Simulation summary

ZrS2, sheet, under -0.75% of biaxial strain in its plane | DFT (PBEsol) | E_vac − E_CBM: 5.39 eV
TaW3S6Te2 in P3m1, Sb substituting for Te (SbTe) (next to 3 W), 25% Sb | DFT (LDA) (remark: doubtful) | DOS within ~0.4 eV of EF: 0.315 states/eV per atom
Ga2AlAsSb2 in I-4m2 | DFT (PBEsol) | DOS within ~0.2 eV of EF: 0.370 states/eV per atom
ordered Sn0.2Si0.8C in P3m1, B substituting for C (BC) (site 4 of 5), 1 in 15 | GFN1-xTB (tight binding) | theoretical max. energy gap near EF: 1.469 eV | theoretical energy gap between occupied and unoccupied states: 0.000 eV
MgCd2S2Se in Cm, P substituting for S (PS) (next to 3 Cd and 1 Mg), under -2.4% of biaxial strain in the (11-20) plane (on the ordered crystal's own axes), 1 in 8 | DFT (PBE) (remark: doubtful: it includes the strain energy of another functional's geometry) | substitution energy E_sub: 2.64 eV
HgTaO3 in Pm-3m, neutral vacant Ta site (VTa), 40-atom cell | vdW-DF2 (remark: doubtful) | DOS within ~0.4 eV of EF: 0.117 states/eV per atom
HfZr2W3N6 in P3 | PET-MAD-S 1.6 (machine-learned potential) | G_VRH: 155.8 GPa | VRH Young's modulus: 395.0 GPa | maximum zone-centre vibrational frequency of the computational cell: 715.6 cm^-1 | mixing enthalpy with respect to P-6 HfWN2 and P-6 ZrWN2: -4.242 meV per atom | VRH Poisson's ratio: 0.268 | longitudinal acoustic velocity (polycrystalline average): 6.450 km/s
Ga4As3P in P-43m | DFT (LDA) | theoretical electronic band gap: 0.73 eV; vs lab value: Ga4As3P (alloy, F-43m): band gap = 1.72 eV (film, photoluminescence)
HfTaSe4 in P-3m1, As substituting for Se (AsSe) (next to 3 Hf), 1 in 16 | r²SCAN+D3(BJ) | lattice parameter along the a axis: 3.606 Å | unit cell dimension c: 12.38 Å | average nearest-neighbor distance at the 3-coordinate dopant site: 2.625 Å | per-atom volume change ΔV/V0: -1.155 %
InGa3Se2S2 in P3m1, Pb substituting for Ga (next to 1 In and 3 Se), 1 in 12 | DFT (LDA) (remark: doubtful: the moment doesn't fit the electron count, so bands are partly filled on this k-mesh) | net magnetic moment of the simulation cell (spin only): 0.556 μB | maximum local spin moment: 0.076 μB
ordered GaSc0.5Al1.5BN4 in Cm | DFT (PBE) | cell volume per atom: 10.0 Å³ per atom
ordered Mg0.5Hg0.5Se0.5Te0.5 in P3m1 | PET-MAD-S 1.6 (machine-learned potential) | cell volume per atom: 31.5 Å³ per atom
V2MoReS8, sheet | DFT (PBE) | heat of formation: -0.83 eV per atom
ordered CdI0.75Br0.75Cl0.5, sheet | PBE+D3 (remark: doubtful) | E_vac − E_CBM: 3.76 eV
iron (Fe) in Fm-3m, (001)-oriented surface, 6.8 Å film | DFT (PBEsol) (remark: doubtful) | magnetic moment: 2.47 μ_B/atom
In2Te2S in Cm, (010)-oriented surface, 4.3 Å film | DFT (PBE) | surface energy γ: 0.20 J m⁻²